Computed values

According to DFT-r2SCAN, Th3P4-type La3Te4 has a lattice parameter a of 9.716 angstrom. In experiments on it, a = 9.621 Å (Th3P4 type). At the HSE06+D3 level, Ge3As2P (C2/m) shows a lattice parameter a of 16.06 angstrom, a lattice constant b of 3.718 angstrom, a unit-cell parameter c of 9.584 angstrom, a calculated density of 4.775 g/cm3, a mean NN distance of 2.390 angstrom and a conventional-cell β of 104.3 degrees. At the DFT-r2SCAN level, Hf4NiAl (P4/mcc) shows a lattice parameter a of 6.597 angstrom and a unit-cell parameter c of 5.247 angstrom. According to DFT-r2SCAN, Ga substituting for Cd (site 3 of 3) in Cd7S4Se3 (R3) (1 in 14) has a lattice parameter a of 10.39 angstrom, a unit-cell parameter c of 9.613 angstrom, a doped-site bond distance d_avg, averaged over the 6 nearest neighbours of 2.684 angstrom and a lattice volume change on a per-atom basis of -0.506 %. At the DFT-HSE06 level, magnesium sesquicarbide (Mg2C3) (P21/c) shows a lattice parameter a of 5.265 angstrom, a lattice constant b of 6.395 angstrom and a unit-cell parameter c of 3.716 angstrom. At the DFT-r2SCAN level, Mg substituting for Mo (site 1 of 2) in beta′-molybdenum trioxide (P21/c) (site fraction 1/8) shows a lattice parameter a of 7.259 angstrom, a lattice constant b of 7.563 angstrom, a unit-cell parameter c of 10.85 angstrom, a doped-site bond distance d_avg, averaged over the 6 nearest neighbours of 2.026 angstrom and a lattice volume change on a per-atom basis of 1.941 %. At the DFT-PBEsol level, U2CrN3 (Immm) shows a lattice parameter a of 3.242 angstrom, a lattice constant b of 3.678 angstrom, a unit-cell parameter c of 12.14 angstrom, a calculated density of 13.08 g/cm3, a mean NN distance of 2.049 angstrom and a smallest interatomic separation of 1.839 angstrom. In the lab, it shows a = 3.308 Å (X-ray powder diffraction, on the paper's own axes). According to r²SCAN+D3(BJ), Bi substituting for Si in InSiTe3 (P-31m) (16.7% Bi doping) has a lattice parameter a of 7.171 angstrom, a unit-cell parameter c of 7.207 angstrom, a doped-site bond distance d_avg, averaged over the 4 nearest neighbours of 2.859 angstrom and a lattice volume change on a per-atom basis of 2.670 %.